Simulation summary

formula; space group; system; method; remark; result; lab value
Zn2AgB; R3m; -; r2SCAN+SOC; -; "average DOS within approximately ±0.2 eV of the Fermi level 0.209 states/eV per atom; ⟨v_F⟩ 9.570 10⁵ m/s"; -
Re3Se4Te2; P-3m1; -; r2SCAN+rVV10; without LO-TO splitting; top zone-centre optical mode 217 1/cm; -
GaAlSSe2; Cc; -3% (001) biaxial strain; HSE06 hybrid DFT; -; minimum optical phonon frequency ω_min at the Γ point (imaginary modes negative) 66.64 1/cm; -
HfAuGa; F-43m; -; GGA-PBEsol; -; calculated lowest direct bandgap 0.866 eV; -
CdGa4P4Se; R3m; -; HSE06 hybrid DFT; -; calculated energy gap 2.17 eV; -
Zr3C; R-3c; -; MACE-MPA-0 (machine-learned potential); -; formation enthalpy -0.41 eV per atom; -
K3PSe3S; Cm; -; r2SCAN meta-GGA; -; formation enthalpy -1.03 eV per atom; -
SrN6; Fddd; at 2.5 GPa; r2SCAN+rVV10; -; V/N 13.8 Å3/atom; -
Pd3Ag; Pmm2; -; HSE06 hybrid DFT; -; formation enthalpy -0.05 eV per atom; -
AgC2N3; Pnma; -; PET-MAD-S 1.6 (machine-learned potential); -; V/N 14.6 Å3/atom; volume = 14.53 Å³/atom (diffraction)
YSc2InN4; Cmmm; +0.5% (001) biaxial strain; PET-OMAD-S (machine-learned potential); without LO-TO splitting; top zone-centre optical mode 618 1/cm; -
Mo3In; Pm-3n; -; r2SCAN+SOC; -; formation enthalpy 0.13 eV per atom; -
TiAuIn; F-43m; +2% (001) biaxial strain; GGA-PBEsol; -; "strain-induced change in total energy 7.244 meV per atom; average in-plane stress (tensile positive) 2.920 GPa"; -
ordered In0.4Al0.6N; R3m; at 20 GPa; r2SCAN+D4; -; "minimum optical phonon frequency ω_min at the Γ point (imaginary modes negative) 52.31 1/cm; orientationally averaged electronic relative permittivity ε_r,∞ 5.117; zero-frequency electronic refractive index (directional average) 2.262"; -
LaYPd4Al2; P-6m2; -; rSCAN; -; average DOS within approximately ±0.2 eV of the Fermi level 0.509 states/eV per atom; -
ScGaAlN3; I4mm; +3% (110) biaxial strain; PBE0; -; calculated energy gap 2.80 eV; -